Calculated properties

[AM05] orthorhombic copper selenophosphate (Pmn2_1), Cu-site B (site 2 of 2), 16.7% B doping: theoretical widest band gap in the vicinity of the Fermi level = 0.812 eV, theoretical energy gap between occupied and unoccupied states = 0.000 eV; vs observed: undoped Cu3PSe4 (Pmn21): band gap = 1.4 eV (powder, 295 K, diffuse reflectance)
[HSE06] PdAg2GaF6 (P-1), (110) surface, 6.5 Å film: theoretical E_g = 0.00 eV
[HSE06] monoclinic AgSeF5 (#9): theoretical widest band gap in the vicinity of the Fermi level = 5.227 eV, theoretical energy gap between occupied and unoccupied states = 5.227 eV
[HSE06] RbAuI4O12 (P1), neutral O vacancy (site 3 of 6), 36-atom cell: theoretical widest band gap in the vicinity of the Fermi level = 2.702 eV, theoretical energy gap between occupied and unoccupied states = 2.702 eV; vs observed: undoped RbAuI4O12 (C2): band gap = 2.5 eV
[vdW-DF2] trigonal PdCs2TeO6 (#164), (11-20)-oriented surface, film 12.8 angstroms in thickness: E_vac − E_CBM = 4.39 eV
[HSE12s] hexagonal GaZn2Rh (#194), (0001)-oriented surface, film 11.9 angstroms in thickness (remark: doubtful): WF = 4.13 eV
[optPBE-vdW] cubic CoMnVSi (#216), (110)-oriented surface, film 5.9 angstroms in thickness (remark: doubtful: it includes the strain energy of another functional's geometry): surface energy per unit area = 2.31 J m-2
[rVV10] rhombohedral CaS2C2O6F6 (#148) (remark: doubtful): orientationally averaged effective hole mass (harmonic average) = 5.271 m₀
[HSEsol] rhombohedral SnFeLa2O6 (#148), (11-20)-oriented surface, film 8.7 angstroms in thickness (remark: not the ground state; doubtful: the cell's symmetry or starting geometry may have kept it from a lower structure): WF = 4.77 eV
[r2SCAN+SOC] tetragonal Al2GaP2Sb (#119), (100)-oriented surface, film 8.0 angstroms in thickness: theoretical direct band gap = 1.162 eV
[r2SCAN] monoclinic Ge7Si9 (#8), neutral Si vacancy (V_Si) (site 3 of 9), periodic cell with 48 atoms: mean outward relaxation of the nearest neighbours around the defect = -0.208 Å, maximum atomic displacement in the host lattice = 0.334 Å
[r2SCAN] VCuGa2 (P4/mmm), neutral C interstitial, 32-atom cell, from the pure elements (remark: doubtful): ΔE_f = 1.57 eV
[vdW-DF2] monoclinic WTaS3Se (#6), atomically thin sheet, 1-layer slab: cleavage energy = 0.31 J m-2
[MS2] cubic Sc4As3Se (#221): density of states within about 0.4 eV of the Fermi energy = 0.243 states/eV per atom
[PET-OMat-S (machine-learned potential)] trigonal Eu2O2S (#164), neutral S vacancy (V_S), supercell size: 30 atoms, reference: pure elements: ΔE_f = 0.21 eV
[r2SCAN] Ga4Al3P3Sb4 (Cm), Te substituting for P (site 1 of 3), 1 in 9: unit cell dimension a = 7.248 Å, cell length b = 4.186 Å, lattice parameter c = 23.90 Å, average nearest-neighbor distance at the 4-coordinate dopant site = 2.777 Å, per-atom volume change ΔV/V_0 = 2.068 %